DFT results

| Formula | Space group | Theory | Result | experimental value |
|---|---|---|---|---|
| CoCl2·6H2O | C2/m | r²SCAN+U+rVV10 | energy above the convex hull 0.0 meV atom⁻¹; mass per unit volume 2.04 g/cc | density = 1.92 g/cm³ (288 to 298 K) |
| Ca3Ag3Au | R-3 | r²SCAN | Ag–Ag nearest-neighbor distance 2.93 Å; Ca–Ag nearest-neighbor distance 2.96 Å; Ca–Au nearest-neighbor distance 2.97 Å; Au–Au nearest-neighbor distance 3.02 Å | - |
| BaThI6 | Cc | r²SCAN+rVV10 | Th–I nearest-neighbor distance 3.04 Å; Ba–I nearest-neighbor distance 3.39 Å | - |
| RbCeO(AsO4) | C2/c | r²SCAN with spin–orbit coupling | valence-band spin splitting 0.00 meV; valence-band spin-splitting strength αv 0.00 eV Å; conduction-band spin splitting Δc 0.00 meV; conduction-band spin-splitting coefficient α 0.00 eV Å | - |
| PdGa5 | P2_1/m | r²SCAN | theoretical bandgap 0.00 eV | PdGa5 (I4/mcm): band gap = 0 eV (a metal, no gap) |
| SrAuZn | Pnma | r²SCAN | modulus of elasticity in shear 14.7 GPa; Young's modulus (Y) 39.8 GPa; Poisson ratio 0.35; mass per unit volume 8.18 g/cc; bulk modulus B 37.6 GPa; A^U 1.8 | - |
| Tl3CeY2Te6 | C2/m | r²SCAN+rVV10 | average electron effective mass 12.00 m₀ | - |
| TiSnS3 | P21/m | r²SCAN+rVV10 | S 3p-band center vs. EF (occupied states) -3.70 eV | - |